crystal & space group & case & method & remark & result & measured \\
\hline
MgZn7O8 & Cm, No. 8 & - & RS-DDH & - & calculated largest spacing between adjacent energy levels near the Fermi level 3.133 eV; calculated highest occupied to lowest unoccupied eigenvalue gap 3.133 eV & - \\
Mg2PN3 & Cmc2_1, No. 36 & Co substitutional on P (CoP), doped with 12.5% cobalt & DFT (PBEsol) & doubtful & calculated largest spacing between adjacent energy levels near the Fermi level 2.004 eV & undoped Mg2PN3 (Cmc21): band gap = 5.3 eV (powder, N K-edge X-ray emission and absorption spectroscopy) \\
GeSb4S7 & P-3m1 & neutral S vacancy (site 3 of 4), 36-atom cell & hybrid DFT (HSE06) & - & calculated largest spacing between adjacent energy levels near the Fermi level 0.557 eV; calculated highest occupied to lowest unoccupied eigenvalue gap 0.557 eV & - \\
CdHg3Zn4Te8 & Pmm2, No. 25 & - & hybrid DFT (HSE06) & - & calculated largest spacing between adjacent energy levels near the Fermi level 1.026 eV; calculated highest occupied to lowest unoccupied eigenvalue gap 1.026 eV & - \\
K2Li2RhO4 & C2/m, No. 12 & - & HISS & doubtful & calculated largest spacing between adjacent energy levels near the Fermi level 2.201 eV & - \\
MgFe2O4 (magnesium ferrite) & P2/m, No. 10 & - & WC & doubtful: a label or description may not fit the structure that was computed & calculated largest spacing between adjacent energy levels near the Fermi level 1.241 eV; calculated highest occupied to lowest unoccupied eigenvalue gap 1.241 eV & - \\
AgCuIn2Te4 & I-42m, No. 121 & - & hybrid DFT (HSE06) & - & calculated largest spacing between adjacent energy levels near the Fermi level 0.685 eV; calculated highest occupied to lowest unoccupied eigenvalue gap 0.685 eV & - \\
MgTa2O6 (magnesium tantalate) & P4_2/mnm, No. 136 & Sn substitutional on Mg (SnMg), 1 out of 4 & hybrid DFT (HSE06) & - & calculated largest spacing between adjacent energy levels near the Fermi level 2.223 eV; calculated highest occupied to lowest unoccupied eigenvalue gap 1.233 eV & undoped MgTa2O6 (P42/mnm): band gap = 4.28 eV (absorption edge in optical transmission) \\
RbYIn2I6 & R3, No. 146 & neutral interstitial Y (Y_i), supercell of 30 atoms & hybrid DFT (HSE06) & - & calculated largest spacing between adjacent energy levels near the Fermi level 1.157 eV; calculated highest occupied to lowest unoccupied eigenvalue gap 0.799 eV; net spin magnetisation per cell 1 Bohr magnetons; largest local magnetic moment (spin contribution) 0.300 Bohr magnetons & - \\
LiNbO2 (lithium niobite) & P6_3/mmc, No. 194 & Pb substitutional on Nb (PbNb), 1 out of 8 & DSH & doubtful & calculated largest spacing between adjacent energy levels near the Fermi level 0.520 eV & - \\
Mg2SiO4 (magnesium orthosilicate) & Cmc2_1, No. 36 & Pd substitutional on Si (PdSi), doped with 25% palladium & DD-r2SCANH & - & calculated largest spacing between adjacent energy levels near the Fermi level 4.641 eV; calculated highest occupied to lowest unoccupied eigenvalue gap 4.641 eV & undoped Mg2SiO4 (forsterite, Pnma): band gap = 8.8 eV (298 K, approximate value) \\
CdHg4S2Se3 & Imm2, No. 44 & - & hybrid DFT (HSE06) & - & calculated largest spacing between adjacent energy levels near the Fermi level 0.305 eV; calculated highest occupied to lowest unoccupied eigenvalue gap 0.305 eV & - \\
tetradymite-type Bi2Te2Se & R-3m & Zr substituting for Bi, 1 in 14 & optB88-vdW & - & calculated largest spacing between adjacent energy levels near the Fermi level 0.612 eV; calculated highest occupied to lowest unoccupied eigenvalue gap 0.000 eV & Bi2Te2Se (R-3m): band gap = 0.3 eV (n-type) \\
BeCu2Br4 & I-42m & Te substituting for Br, 1 in 20 & DD-PBE0 & - & calculated largest spacing between adjacent energy levels near the Fermi level 2.180 eV; calculated highest occupied to lowest unoccupied eigenvalue gap 1.854 eV; net spin magnetisation per cell 1 Bohr magnetons; largest local magnetic moment (spin contribution) 0.297 Bohr magnetons & - \\
Ga2Al3PAs4 & R3m, No. 160 & neutral As antisite on the P site (AsP), supercell of 70 atoms & hybrid DFT (HSE06) & - & calculated largest spacing between adjacent energy levels near the Fermi level 1.990 eV; calculated highest occupied to lowest unoccupied eigenvalue gap 1.990 eV & - \\
Mg3Cd4S6Se & Cm, No. 8 & - & DFT (PBEsol) & doubtful: it relaxed to a cell whose proportions differ from the given one's by over 8% & calculated largest spacing between adjacent energy levels near the Fermi level 1.525 eV; calculated highest occupied to lowest unoccupied eigenvalue gap 1.525 eV & - \\
In3Al5N8 & Cm, No. 8 & - & r2SCANh & - & calculated largest spacing between adjacent energy levels near the Fermi level 2.780 eV; calculated highest occupied to lowest unoccupied eigenvalue gap 2.780 eV & - \\
LiSrBO3 & P21/c & La substituting for Sr, 1 in 4 & PBE0 & - & calculated largest spacing between adjacent energy levels near the Fermi level 4.256 eV; calculated highest occupied to lowest unoccupied eigenvalue gap 2.214 eV; net spin magnetisation per cell 1 Bohr magnetons; largest local magnetic moment (spin contribution) 0.263 Bohr magnetons & LiSrBO3 (P21/c): optical gap = 5.81 eV (powder, Gd-doped phosphor study, sol-gel, diffuse reflectance) \\
KTcCl3 & Cc & Se substituting for Cl (site 1 of 6), 1 in 24 & DD-RSH-CAM & doubtful & calculated largest spacing between adjacent energy levels near the Fermi level 3.434 eV & - \\
Ti3SiO8 & P2/m, No. 10 & neutral Ti monovacancy (VTi) (site 1 of 2), supercell of 48 atoms & hybrid DFT (HSE06) & - & calculated largest spacing between adjacent energy levels near the Fermi level 1.595 eV; calculated highest occupied to lowest unoccupied eigenvalue gap 0.091 eV; net spin magnetisation per cell 4 Bohr magnetons; largest local magnetic moment (spin contribution) 0.773 Bohr magnetons & - \\
InAlTe3 & Cc, No. 9 & Zn substitutional on Al (ZnAl), 1 out of 6 & hybrid DFT (HSE06) & - & calculated largest spacing between adjacent energy levels near the Fermi level 1.439 eV; calculated highest occupied to lowest unoccupied eigenvalue gap 0.000 eV & - \\
BaCoS2O8 & C2/m, No. 12 & - & hybrid DFT (HSE06) & - & calculated largest spacing between adjacent energy levels near the Fermi level 4.854 eV; calculated highest occupied to lowest unoccupied eigenvalue gap 4.854 eV; largest local magnetic moment (spin contribution) 2.712 Bohr magnetons & - \\
chalcopyrite magnesium germanium arsenide & - & - & evGW@r2SCAN & - & calculated largest spacing between adjacent energy levels near the Fermi level 1.458 eV; calculated highest occupied to lowest unoccupied eigenvalue gap 1.458 eV & - \\
Mg3Pb5S8 & Amm2, No. 38 & Ga substitutional on Mg (GaMg) (site 1 of 2), 1 out of 6 & DFT (r2SCAN) & - & calculated largest spacing between adjacent energy levels near the Fermi level 0.799 eV; calculated highest occupied to lowest unoccupied eigenvalue gap 0.000 eV & - \\